When the (112̄0) facet of sodium ferrite (NaFeO₂) in #166 (5.7 Å thick film) is calculated with WC, the magnetic moment per atom is 0.62 μ_B/atom.

When CdI2-type FeBr2 in P-3m1 is calculated with PBEsol, the magnetic moment per atom is 1.33 μ_B/atom. In the lab, FeBr2 (P-3m1) shows a saturation moment per atom of 1.416 μB (in a saturating field, 4.2 K, magnetization above the metamagnetic transition at 3.15 T).

When CoNi₃ in #194 is calculated with WC, the magnetic moment per atom is 0.92 μ_B/atom. In the lab, CoNi3 (Fm-3m) shows a saturation moment per atom of 0.9 μB (extrapolated to 0 K and infinite field, magnetic induction).

When a (110)-cut slab of HfNiSi (ca. 10 Å thick, in the ordered crystal's own setting, outermost Hf sites occupied by V) is calculated with PBEsol, the magnetic moment per atom is 0.13 μ_B/atom.

We ran PBEsol on the (110) surface of inverse Heusler Mn2CoAl in F-43m (8.0 Å film) (remark: doubtful) and found that its magnetic moment per atom is 0.94 μ_B/atom.

We ran PBE on a (110)-cut slab of Fe₃Ga (slab thickness of about 8 Å) and found that its magnetic moment per atom is 1.68 μ_B/atom.

When the (100) facet of yttrium chromite (YCrO₃) in #62 (8.3 Å thick film) is calculated with PBEsol (remark: not the ground state), the magnetic moment per atom is 0.60 μ_B/atom.

When the (001) surface of Co in Fm-3m (19.4 Å film) is calculated with PBEsol, the magnetic moment per atom is 1.69 μ_B/atom.